{"compound": "monoclinic Hf2MoVN2", "space_group": "Pm", "method": "SevenNet-l3i5 (machine-learned potential)", "lowest zone-center optical phonon frequency (negative if imaginary) [cm-1]": 78.72}
{"compound": "monoclinic Zn4Pb2Se4TeS", "space_group": "Cm", "method": "GGA-PBEsol", "lowest zone-center optical phonon frequency (negative if imaginary) [cm-1]": 23.28}
{"compound": "Zr4ZnSiC2", "space_group": "P-6m2", "method": "GGA-PBEsol", "lowest zone-center optical phonon frequency (negative if imaginary) [cm-1]": 63.94}
{"compound": "NS", "space_group": "P21/c", "system": "at 1.5 GPa", "method": "PBEsol+D4", "remark": "doubtful: a label or description may not fit the structure that was computed", "lowest zone-center optical phonon frequency (negative if imaginary) [cm-1]": 104.2}
{"compound": "tetragonal ScGaAlN3", "space_group": "I4mm", "method": "r²SCAN", "lowest zone-center optical phonon frequency (negative if imaginary) [cm-1]": 121.6}
{"compound": "rhombohedral Ti2FeB6", "space_group": "R-3m", "method": "HSE", "lowest zone-center optical phonon frequency (negative if imaginary) [cm-1]": 220.9}
{"compound": "rhombohedral PtTe", "space_group": "R-3m", "system": "uniaxial strain ∥ [1-100]: -1.2%", "method": "rVV10", "lowest zone-center optical phonon frequency (negative if imaginary) [cm-1]": 80.43}
{"compound": "tetragonal YTeCl", "space_group": "P4/nmm", "method": "vdW-DF2", "lowest zone-center optical phonon frequency (negative if imaginary) [cm-1]": 69.38}
{"compound": "rhombohedral Hf2ZrN2", "space_group": "R-3m", "method": "GGA-PBEsol", "lowest zone-center optical phonon frequency (negative if imaginary) [cm-1]": 89.33, "ρab (phonon-limited, 300 K) [μΩ·cm]": 53.56, "ρc (phonon-limited, 300 K) [μΩ·cm]": 28.64, "e-ph coupling constant": 0.351, "electron mean free path (EMFP) at 300 K [nm]": 5.646}
{"compound": "tetragonal NaLi3Se2", "space_group": "P-4m2", "method": "MACE-MPA-0 (machine-learned potential)", "lowest zone-center optical phonon frequency (negative if imaginary) [cm-1]": 94.95}
{"compound": "cubic MgPt6Zn", "space_group": "Fm-3m", "method": "PET-OMAD-S (machine-learned potential)", "lowest zone-center optical phonon frequency (negative if imaginary) [cm-1]": 67.46}
{"compound": "wurtzite BP", "method": "r²SCAN", "lowest zone-center optical phonon frequency (negative if imaginary) [cm-1]": 224.8, "directionally averaged lattice thermal conductivity κL at 300 K [W m⁻¹ K⁻¹]": 415.4, "κL perpendicular to c at 300 K [W m⁻¹ K⁻¹]": 440.4, "κph ∥ c at 300 K [W m⁻¹ K⁻¹]": 365.2, "average κL at 300 K (isotopically pure) [W m⁻¹ K⁻¹]": 451.4, "experimental value": "BP (F-43m): thermal conductivity = 490 W/(m K) (295 K, time-domain thermoreflectance); BP (cubic, F-43m): thermal conductivity = 500 W/(m K) (298 K); BP (zincblende, F-43m): thermal conductivity = 4.6 W/(cm K)"}
{"compound": "LuCoBN", "space_group": "P4/nmm", "method": "HSE", "lowest zone-center optical phonon frequency (negative if imaginary) [cm-1]": 111.9}
{"compound": "rhombohedral Ni3C", "system": "+1.2% isotropic strain within the (0001) plane", "method": "HSE", "lowest zone-center optical phonon frequency (negative if imaginary) [cm-1]": 133.3}
{"compound": "rhombohedral BaNi2Cd", "space_group": "R-3m", "method": "r²SCAN", "lowest zone-center optical phonon frequency (negative if imaginary) [cm-1]": 47.69}
{"compound": "WV3S8", "space_group": "P-6m2", "method": "r²SCAN+D3(BJ)", "lowest zone-center optical phonon frequency (negative if imaginary) [cm-1]": 19.91}
{"compound": "rhombohedral Mg4Zn2In", "space_group": "R-3m", "method": "PET-MAD-S 1.6 (machine-learned potential)", "lowest zone-center optical phonon frequency (negative if imaginary) [cm-1]": 74.14}
{"compound": "KH2I", "space_group": "Pmmn", "method": "GGA-PBEsol", "lowest zone-center optical phonon frequency (negative if imaginary) [cm-1]": -107.3, "relative permittivity εr (electronic contribution, averaged over directions)": 2.372, "direction-averaged n(0)": 1.540}
{"compound": "tetragonal Sc2HfCu", "space_group": "P4/mmm", "system": "uniaxial strain ∥ [001]: +1%", "method": "HSE", "lowest zone-center optical phonon frequency (negative if imaginary) [cm-1]": 63.03}
{"compound": "orthorhombic La6Cd3In", "space_group": "Pmm2", "method": "r²SCAN", "lowest zone-center optical phonon frequency (negative if imaginary) [cm-1]": 14.75}
{"compound": "MgLaNi2Zn2", "space_group": "P-3m1", "method": "GGA-PBEsol", "lowest zone-center optical phonon frequency (negative if imaginary) [cm-1]": 76.32}
{"compound": "tetragonal CuIn2PS2", "space_group": "I-4m2", "method": "GGA-PBEsol", "lowest zone-center optical phonon frequency (negative if imaginary) [cm-1]": 54.02, "directionally averaged lattice thermal conductivity κL at 300 K [W m⁻¹ K⁻¹]": 10.46, "κL perpendicular to c at 300 K [W m⁻¹ K⁻¹]": 11.83, "average κL at 300 K (isotopically pure) [W m⁻¹ K⁻¹]": 10.51}
{"compound": "InAl5", "space_group": "Pmmm", "method": "r²SCAN", "lowest zone-center optical phonon frequency (negative if imaginary) [cm-1]": 59.45}
{"compound": "monoclinic ZrSSe", "space_group": "P21/m", "system": "-1.5% isotropic strain within the (100) plane", "method": "PET-OMAD-S+D3(BJ) (machine-learned potential)", "lowest zone-center optical phonon frequency (negative if imaginary) [cm-1]": 82.32}
{"compound": "tetragonal V2Co3", "space_group": "I4/mmm", "system": "P = 16 GPa", "method": "GGA-PBEsol", "lowest zone-center optical phonon frequency (negative if imaginary) [cm-1]": 112.2}
{"compound": "orthorhombic Mn2FeNi", "space_group": "Pmm2", "system": "P = 6 GPa", "method": "r²SCAN", "lowest zone-center optical phonon frequency (negative if imaginary) [cm-1]": 150.4}
{"compound": "tetragonal BaWSe4", "space_group": "I41/amd", "method": "GGA-PBEsol", "lowest zone-center optical phonon frequency (negative if imaginary) [cm-1]": -25.87}
{"compound": "tetragonal BaAuGa2Al", "space_group": "I-4m2", "method": "r²SCAN", "lowest zone-center optical phonon frequency (negative if imaginary) [cm-1]": 36.73}
{"compound": "BaSr3Hf4O12", "space_group": "P4/mmm", "method": "r²SCAN", "lowest zone-center optical phonon frequency (negative if imaginary) [cm-1]": 16.73, "relative permittivity εr (electronic contribution, averaged over directions)": 4.133, "direction-averaged n(0)": 2.033, "optical anisotropy Δn (ne − no)": 0.000}
{"compound": "V6PdSi", "space_group": "Pm-3", "method": "LDA", "lowest zone-center optical phonon frequency (negative if imaginary) [cm-1]": 139.6}
{"compound": "tetragonal Sc2TiGa", "space_group": "P4/mmm", "method": "SevenNet-l3i5 (machine-learned potential)", "lowest zone-center optical phonon frequency (negative if imaginary) [cm-1]": 111.4}
{"compound": "monoclinic Sn2Pb2S2TeSe", "space_group": "Pm", "method": "LDA", "lowest zone-center optical phonon frequency (negative if imaginary) [cm-1]": 28.92}